[r2SCAN] LaBiFe2O6 (R3), Pb substituting for Fe (site 2 of 2), 1 in 6: a-axis lattice constant = 5.668 Å, unit-cell parameter c = 13.98 Å, ⟨d⟩ from the doped site to its 6 NNs = 2.265 Å, relative change in volume per atom = 6.158 %
[r2SCAN] θ-Al2Cu (I4/mcm), Li substituting for Cu, 1 in 8: a-axis lattice constant = 6.008 Å, unit-cell parameter c = 4.805 Å, ⟨d⟩ from the doped site to its 10 NNs = 2.545 Å, relative change in volume per atom = 0.498 %
[PBE] ordered In0.75Al0.25Sb0.75As0.25 (Pmmm), cadmium incorporated on the indium sublattice (Cd(In)) (site 2 of 2), Cd doping level: 16.7%: a-axis lattice constant = 4.049 Å, length of lattice vector b = 5.899 Å, unit-cell parameter c = 8.837 Å, ⟨d⟩ from the doped site to its 6 NNs = 3.065 Å, relative change in volume per atom = -0.510 %
[rVV10] ordered W0.25Mo0.75Se0.25Te1.75 (P3m1), bismuth incorporated on the molybdenum sublattice (Bi(Mo)) (site 3 of 3), Bi doping level: 16.7%: a-axis lattice constant = 3.598 Å, unit-cell parameter c = 28.72 Å, ⟨d⟩ from the doped site to its 6 NNs = 3.166 Å, relative change in volume per atom = 3.683 %
[PBE] MoRe2O9 (Cmmm), phosphorus incorporated on the oxygen sublattice (P(O)) (site 3 of 4), substituted fraction x = 1/18: a-axis lattice constant = 7.361 Å, length of lattice vector b = 12.91 Å, unit-cell parameter c = 3.975 Å, ⟨d⟩ from the doped site to its 2 NNs = 2.151 Å, relative change in volume per atom = 5.265 %
[r2SCAN] YLa (P3m1), potassium incorporated on the lanthanum sublattice (K(La)) (site 1 of 2), K doping level: 7.14%: a-axis lattice constant = 3.707 Å, unit-cell parameter c = 12.02 Å, ⟨d⟩ from the doped site to its 12 NNs = 3.842 Å, relative change in volume per atom = 1.653 %
[rev-vdW-DF2] AgPb4O4Cl (P4/n): a-axis lattice constant = 8.251 Å, unit-cell parameter c = 6.302 Å, mass density = 8.022 g/cm3, average nearest-neighbor distance = 2.296 Å, mean interlayer distance = 6.301 Å [experimental value: a = 8.197, c = 6.257 Å (diffraction)]
[rev-vdW-DF2] ordered W0.5Mo0.5STe (P-6m2), chlorine incorporated on the sulfur sublattice (Cl(S)), substituted fraction x = 1/8: a-axis lattice constant = 3.367 Å, unit-cell parameter c = 13.17 Å, ⟨d⟩ from the doped site to its 3 NNs = 2.553 Å, relative change in volume per atom = 1.129 %
[PBE] Li2TaNbO6 (R3), Mn substituting for Li (site 1 of 2), 1 in 8: a-axis lattice constant = 5.220 Å, unit-cell parameter c = 13.97 Å, ⟨d⟩ from the doped site to its 6 NNs = 2.207 Å, relative change in volume per atom = 1.268 %
[PBEsol] In2BAlN4 (I-4): a-axis lattice constant = 4.562 Å, unit-cell parameter c = 8.536 Å, mass density = 6.047 g/cm3, average nearest-neighbor distance = 1.782 Å, smallest interatomic separation = 1.606 Å
[r2SCAN] NiNa2O2 (C2/m), copper incorporated on the nickel sublattice (Cu(Ni)), substituted fraction x = 1/7: a-axis lattice constant = 5.349 Å, length of lattice vector b = 9.501 Å, unit-cell parameter c = 2.843 Å, ⟨d⟩ from the doped site to its 4 NNs = 1.948 Å, relative change in volume per atom = 0.892 %
[r2SCAN] w-BN: a-axis lattice constant = 2.544 Å, unit-cell parameter c = 4.208 Å [experimental value: a = 2.55 Å (wurtzite, 300 K)]
[PBEsol] Ni3PdCo2 (P3m1), zinc incorporated on the nickel sublattice (Zn(Ni)) (site 1 of 3), biaxial ε_∥ = -3% on (0001), 8.33% Zn: a-axis lattice constant = 2.449 Å, unit-cell parameter c = 12.49 Å, ⟨d⟩ from the doped site to its 12 NNs = 2.515 Å, relative change in volume per atom = 0.505 %
[PBE] PtPdSi2 (Pmn21), Au substituting for Pd, 1 in 8: a-axis lattice constant = 3.567 Å, length of lattice vector b = 5.677 Å, unit-cell parameter c = 6.072 Å, ⟨d⟩ from the doped site to its 10 NNs = 2.744 Å, relative change in volume per atom = 0.980 %
[PBEsol] AlIn2As2Sb (P3m1), mercury incorporated on the aluminum sublattice (Hg(Al)), substituted fraction x = 1/4: a-axis lattice constant = 4.322 Å, unit-cell parameter c = 10.71 Å, ⟨d⟩ from the doped site to its 4 NNs = 2.725 Å, relative change in volume per atom = 1.019 %
[PBE] ZnSb2O4 (P42/mbc), aluminum incorporated on the zinc sublattice (Al(Zn)), substituted fraction x = 1/4: a-axis lattice constant = 8.469 Å, unit-cell parameter c = 6.034 Å, ⟨d⟩ from the doped site to its 6 NNs = 1.946 Å, relative change in volume per atom = -5.765 %
[PBEsol] Pb3Mg3S5Se (P3m1), indium incorporated on the lead sublattice (In(Pb)) (site 3 of 3), substituted fraction x = 1/12: a-axis lattice constant = 3.916 Å, unit-cell parameter c = 19.70 Å, ⟨d⟩ from the doped site to its 6 NNs = 2.884 Å, relative change in volume per atom = -0.602 %
[PBEsol] ordered Sn0.5Si0.5C (P3m1), germanium incorporated on the silicon sublattice (Ge(Si)) (site 1 of 3), substituted fraction x = 1/9: a-axis lattice constant = 3.333 Å, unit-cell parameter c = 16.41 Å, ⟨d⟩ from the doped site to its 4 NNs = 2.052 Å, relative change in volume per atom = 0.700 %
[PBE] ordered In0.875Al0.125N (P-42m): a-axis lattice constant = 4.966 Å, unit-cell parameter c = 9.928 Å
[PBEsol] β-AuSe: a-axis lattice constant = 7.819 Å, length of lattice vector b = 3.733 Å, unit-cell parameter c = 6.451 Å, mass density = 10.33 g/cm3, average nearest-neighbor distance = 2.462 Å, lattice angle β of the conventional cell = 109.6 deg [experimental value: a = 8.355, b = 3.663, c = 6.262 Å (X-ray diffraction, on the paper's own axes)]
[PBEsol] L10 NiCu (P4/mmm), palladium incorporated on the nickel sublattice (Pd(Ni)), substituted fraction x = 1/16: a-axis lattice constant = 2.479 Å, unit-cell parameter c = 3.558 Å, ⟨d⟩ from the doped site to its 12 NNs = 2.540 Å, relative change in volume per atom = 1.440 %
[PBE] GaInScN3 (P3m1), germanium incorporated on the gallium sublattice (Ge(Ga)), substituted fraction x = 1/4: a-axis lattice constant = 3.441 Å, unit-cell parameter c = 8.366 Å, ⟨d⟩ from the doped site to its 4 NNs = 1.978 Å, relative change in volume per atom = 0.903 %
[PBE+D3(BJ)] SnHfSSe3 (P3m1), antimony incorporated on the selenium sublattice (Sb(Se)) (site 1 of 3), substituted fraction x = 1/12: a-axis lattice constant = 3.737 Å, unit-cell parameter c = 11.88 Å, ⟨d⟩ from the doped site to its 3 NNs = 2.937 Å, relative change in volume per atom = -0.847 %
[r2SCAN] TaRb3O8 (I-42m): a-axis lattice constant = 7.103 Å, unit-cell parameter c = 7.976 Å [experimental value: a = 7.05, c = 8.05 Å (powder, X-ray diffraction)]
[PBEsol] ordered Mg0.25Cd0.25Zn0.5O (Pm), nitrogen incorporated on the oxygen sublattice (N(O)) (next to 1 Cd, 2 Mg and 1 Zn), substituted fraction x = 1/16: a-axis lattice constant = 5.726 Å, length of lattice vector b = 3.337 Å, unit-cell parameter c = 5.628 Å, ⟨d⟩ from the doped site to its 4 NNs = 2.051 Å, relative change in volume per atom = 0.140 %
[r2SCAN] KSn2AsBr2 (P-6m2): a-axis lattice constant = 4.220 Å, unit-cell parameter c = 12.13 Å, mass density = 4.537 g/cm3, average nearest-neighbor distance = 3.096 Å, smallest interatomic separation = 2.962 Å
[PBEsol] CuZrSiAs (P4/nmm), hafnium incorporated on the zirconium sublattice (Hf(Zr)), Hf doping level: 12.5%: a-axis lattice constant = 3.636 Å, unit-cell parameter c = 9.510 Å, ⟨d⟩ from the doped site to its 8 NNs = 2.756 Å, relative change in volume per atom = -0.210 %
[PBEsol] ordered TiTa0.5Nb0.5Si4 (Cm): a-axis lattice constant = 7.051 Å, length of lattice vector b = 7.161 Å, unit-cell parameter c = 7.001 Å
[PBEsol] MgO, (10-10) surface slab, ~12 Å thick: a-axis lattice constant = 3.494 Å, length of lattice vector b = 4.194 Å, average nearest-neighbor distance = 1.996 Å, geometric thickness (center to center of the outermost atoms) = 10.04 Å
[PBEsol] ordered Hf0.5Ti0.5O2 (Pmc21): a-axis lattice constant = 3.850 Å, length of lattice vector b = 9.296 Å, unit-cell parameter c = 6.133 Å
[PBEsol] GaAlN2 (Pmn21), O substituting for N (next to 1 Al and 3 Ga), 1 in 16: a-axis lattice constant = 3.157 Å, length of lattice vector b = 5.463 Å, unit-cell parameter c = 5.125 Å, ⟨d⟩ from the doped site to its 4 NNs = 1.998 Å, relative change in volume per atom = 1.277 %
[PBE+D3(BJ)] ordered Hf0.5Zr0.5Se2 (P21/m), phosphorus incorporated on the selenium sublattice (P(Se)) (next to 2 Hf and 1 Zr), P doping level: 4.17%: a-axis lattice constant = 8.804 Å, length of lattice vector b = 3.723 Å, unit-cell parameter c = 8.796 Å, ⟨d⟩ from the doped site to its 3 NNs = 2.532 Å, relative change in volume per atom = -1.382 %